DFT results

With SevenNet-l3i5 (machine-learned potential), we obtain for Eu2STe (P4/mmm, No. 123) a compression modulus of 37 GPa.

Calculations on NbMoCo6 intermetallic (P-6m2, No. 187) with SevenNet-l3i5 (machine-learned potential) yield a Voigt–Reuss–Hill shear modulus of 55.78 GPa, a Young's modulus (Voigt–Reuss–Hill average) of 155.5 GPa, a single-crystal elastic constant C11 of 307.9 GPa, a single-crystal elastic constant C12 of 223.0 GPa, a single-crystal elastic constant C13 of 183.0 GPa and a single-crystal elastic constant C33 of 405.4 GPa.

Experiment gives AuTe2Cl (Cmcm) a volume of 26.16 Å³/atom (diffraction). Calculations on AuTe2Cl (Cmcm) with DFT-PBEsol yield a V/N of 26.2 Å³ per atom.

With DFT-r2SCAN, we obtain for Sc2MgO4 (R3m) (at 10 GPa) a calculated band gap of 3.31 eV.

Calculations on orthorhombic WP (-1% uniaxial deformation along [100]) with DFT (LDA) yield an average DOS within approximately ±0.2 eV of the Fermi level of 0.414 states/eV per atom.

Calculations on TaNbN2 (P-6m2) (+1.2% uniaxial strain along [1-100]) with DFT-PBE yield an average DOS within approximately ±0.2 eV of the Fermi level of 0.067 states/eV per atom, a strain energy E_s of 2.645 meV/atom and an applied uniaxial stress (σ > 0 for tension) of 6.195 GPa.

With AM05, we obtain for MnFe2Ni3 intermetallic (P2/m, No. 10) (biaxially strained by -0.75% in the (001) plane) an average DOS within approximately ±0.2 eV of the Fermi level of 1.027 states/eV per atom, an electron spin polarization in an energy window around E_F of 25.10 % and a maximum local spin moment of 2.396 μ_B.

With SevenNet-l3i5 (machine-learned potential), we obtain for the tin silicide Sn3Si (R3m, No. 160) a V/N of 31.8 Å³ per atom.

Calculations on the magnesium zinc oxide MgZn6O7 (Cm, No. 8) (biaxially strained by +1.5% in the (001) plane) with DFT-PBE yield a longest O bond length in the first coordination shell of 2.019 angstrom and a lattice strain perpendicular to the (001) planes of -1.925 %.

With HSE06@PBE, we obtain for Te3MoO12 (R-3, No. 148) a calculated E_g^dir of 3.235 eV.

When Ga0.5In0.5Sb (alloy, F-43m) is measured, the band gap is 0.34 eV. Calculations on the indium gallium antimonide InGaSb2 (P3m1, No. 156) with HSEsol yield a calculated band gap of 0.00 eV.

Calculations on the calcium silicide CaSi2 (P4_332, No. 212) (cell parameters taken from SrSi2) with PET-OMat-S (machine-learned potential) yield a compression modulus of 43 GPa.

With PET-MAD-S 1.6 (machine-learned potential), we obtain for TiMoAl6 (P4/mmm) a V/N of 15.1 Å³ per atom.

Experimentally, Si3N4 (amorphous) has a static permittivity of 7.5 (298 K). Calculations on γ-Si3N4 (Fd-3m, No. 227) with DFT-PBE yield an ε_s of 12.8.

With revPBE, we obtain for the yttrium tantalum oxide Y3TaO7 (Cmcm, No. 63) (biaxially strained by -1% in the (001) plane) a calculated band gap of 3.48 eV.

Calculations on Cd2SeTe (P3m1, No. 156) with PBE+D3(BJ) yield a V/N of 31.2 Å³ per atom.

Calculations on PtPdTe2Se2 (Pm) (+2.4% uniaxial strain along [010]) with DFT-PBE yield a calculated band gap of 0.00 eV.

Calculations on Be2RuPt intermetallic (P4/mmm, No. 123) (external pressure of 8 GPa) with PW91 yield an average DOS within approximately ±0.2 eV of the Fermi level of 0.591 states/eV per atom and a mean carrier speed at the Fermi energy of 4.980 10⁵ m/s.

Calculations on the magnesium mercury telluride MgHgTe10 (C2/m, No. 12) with optB88-vdW yield an average DOS within approximately ±0.4 eV of the Fermi level of 0.327 states/eV per atom.

With DFT-PBEsol, we obtain for Na2MgGeO4 (C2/m, No. 12) a unit-cell edge length a of 10.81 angstrom, a b lattice parameter of 2.989 angstrom, a unit cell dimension c of 5.177 angstrom, a ρ of 4.172 g/cm^3, a mean nearest-neighbor separation of 2.044 angstrom and a cell angle beta (conventional cell) of 100.1 deg.

Calculations on the copper cobalt aluminum selenide CuCo4AlSe8 (F-43m, No. 216) (-1.5% [111] uniaxial strain, lateral dimensions fixed) with MACE-MPA-0 (machine-learned potential) yield a strain energy E_s of 1.965 meV/atom and an applied uniaxial stress (σ > 0 for tension) of -2.286 GPa.

With DFT-HSE06, we obtain for YF3 (P-3m1) a calculated E_g^dir of 10.10 eV.

Calculations on ScNbB4 (P6/mmm) with PET-OMAD-S (machine-learned potential) yield a single-crystal elastic constant C44 of 215.6 GPa, a Poisson's ratio from the Hill-averaged bulk and shear moduli of 0.140, an aggregate compressional wave velocity V_P of 9.519 km/s, a S-wave velocity of the polycrystalline material of 6.158 km/s and an elastic Debye temperature θ_D of 955.0 K.

Calculations on Sn2Se3Te (P-3m1, No. 164) (cell parameters taken from Pt2Se3Te) with r²SCAN+D3(BJ) yield a mean nearest-neighbor separation of 2.698 angstrom and a mean bond length between the Sn site and its 6 nearest neighbours of 2.700 angstrom.